Q: What does HSE06@PBE give for HfSSe (P3m1, trigonal)?
A: The calculated smallest direct gap is 2.531 eV.

Task: estimate the HSE06@PBE result for La2O2Se (P-3m1) (-3% biaxial strain in the (0001) plane).
Answer: calculated smallest direct gap 3.704 eV

Q: What does PBEsol0 give for BiTaO4 (I41/a, tetragonal)?
A: The calculated smallest direct gap is 5.330 eV.
In experiments on BiTaO4 (P-1), the band gap is 3.06 eV (powder, UV-vis diffuse reflectance).

Q: What does PBE0@PBE give for WMoO6 (Amm2)?
A: The calculated smallest direct gap is 3.758 eV.

Q: What does TPSS give for Y2GeSiO7 (Pm, monoclinic) (biaxial ε∥ = -2%, (001) plane)?
A: The calculated smallest direct gap is 4.452 eV.

Q: What does HSE06 give for alpha-Si3N4 (P31c) (-3% biaxial strain in the (0001) plane, other dimensions held)?
A: The calculated smallest direct gap is 6.550 eV.
Measurements on unstrained Si3N4 (P31c) find an optical gap of 5.6 eV (powder, diffuse reflectance edge).

Task: estimate the PBEsol result for CsCNS (Pnma, orthorhombic) (biaxial ε∥ = -1%, (001) plane).
Answer: calculated smallest direct gap 4.184 eV

Q: What does HSE06@PBE give for AlB3P4 (Imm2, orthorhombic)?
A: The calculated smallest direct gap is 1.430 eV.